DFT results

According to HSE06, CsKNb2O6 (space group Amm2, #38) has a mass per unit volume of 5.197 g/cm3, a ⟨d_NN⟩ of 2.048 Å, an a-axis length of 7.808 Å, a b-axis length of 6.062 Å, a c of 6.127 Å and a Cs-site bond length averaged over the 12 nearest neighbours of 3.005 Å. At the PBEsol level, Fe3In (space group Pm-3n, #223) (same cell size and shape as Fe3Cd) shows a D(E) averaged from about 0.2 eV below to about 0.2 eV above E_F of 0.567 states/eV per atom, a spin polarization near the Fermi level of -23.93 % and a largest local spin magnetic moment μ_spin of 2.383 μB. At the PET-OMat-S (machine-learned potential) level, Ti2Co4CuRh (space group P4/mmm, #123) (at 10 GPa) shows a volume of 12 Å³/atom. At the BEEF-vdW level, V5AlC2 (space group Immm, #71) (remark: doubtful: it includes the strain energy of another functional's geometry) shows a ΔH_f of -0.4 eV per atom. According to vdW-DF-cx, Cs4IrS4 (space group C2/m, #12) (remark: not the ground state; doubtful: it includes the strain energy of another functional's geometry) has a ΔH_f of -1.0 eV per atom. According to PBEsol, SrBa2YTe4 (space group P2/m) has a volume of 36 Å³/atom. According to PBEsol, BaSrSn2Se4 (space group P2/m, #10) has a Debye temperature derived from elastic moduli of 230.7 K. According to GLLB-SC, stannite Cu2ZnSiTe4 (space group I-42m) (+2.4% biaxial strain in the (001) plane, other dimensions held) has a calculated direct gap E_g,dir of 0.751 eV. As measured, unstrained Cu2ZnSiTe4 (stannite, I-42m) has a band gap of 1.47 eV (300 K, direct). At the LDA level, an atomically thin sheet of ZrS2 shows an in-plane ⟨Y_2D⟩ of 78.72 N/m. According to r2SCAN, MgBe2Zn2S5 (space group R3m, #160) (-1% (10-10) biaxial strain) has a volume of 18 Å³/atom. At the r2SCAN level, Ba2Bi2O5 (space group P21/c, #14) (at 3 GPa) shows an average electron effective mass of 0.55 m_e. According to GW (G0W0@HSE06), delafossite CuGaO2 (space group R-3m, #166) has a calculated direct gap E_g,dir of 4.159 eV. As measured, CuGaO2 (Pna21) has a band gap of 1.47 eV (powder, diffuse reflectance absorption edge). According to r2SCAN, an atomically thin sheet of MgGe12 has a ΔH_f of 0.6 eV per atom. At the rev-vdW-DF2 level, MgSn3O4 (space group P4mm, #99) shows a calculated direct gap E_g,dir of 1.822 eV. According to LDA, NiSi2P3 (space group Cm, #8) (ordered variant in Cm) has a D(E) averaged from about 0.4 eV below to about 0.4 eV above E_F of 0.317 states/eV per atom. At the r2SCAN level, W3MoGe2Si6 (space group Pm, #6) ([010] axis strained uniaxially by +3%) shows a calculated bandgap of 0.0 eV. At the HSE06 level, SrVF6 (space group R-3m) (spins alternating (0001) planes) shows a magnetic moment of 0.0 μB/atom. At the AM05 level, Al2B6N5P3 (space group P3m1) shows a calculated direct gap E_g,dir of 1.008 eV. At the PBEsol level, W5MoN6 (space group P3m1, #156) shows a ΔH_f of -0.2 eV per atom. At the MACE-MPA-0 (machine-learned potential) level, ScCu4Cd (space group F-43m, #216) shows a VRH shear modulus G of 49.36 GPa, a Young's modulus (Voigt–Reuss–Hill average) of 128.6 GPa, a C11 of 161.0 GPa, a C12 of 82.53 GPa, a C44 of 57.54 GPa and a Poisson's ratio from the Hill-averaged bulk and shear moduli of 0.303. At the PBEsol+D3(BJ) level, CdSnBi2 (space group Fm-3m, #225) (at 1.5 GPa) shows a calculated bandgap of 0.0 eV. At the AM05 level, Sc3Pd2Al4 (space group P-6) shows a volume of 18 Å³/atom. At the TASK level, Rb2LiAuH6 (space group I4/mmm, #139) ([100] axis strained uniaxially by +1%) (remark: doubtful) shows an average electron effective mass of 1.34 m_e. At the HSE06 level, MnAl (space group P4/mmm, #123) (↑↑↓ spin order) shows a D(E) averaged from about 0.4 eV below to about 0.4 eV above E_F of 0.367 states/eV per atom, a spin polarization near the Fermi level of -1.85 % and a largest local spin magnetic moment μ_spin of 3.617 μB. In experiments on MnAl (τ, P4/mmm), the ordered moment is 1.94 μB (for Mn).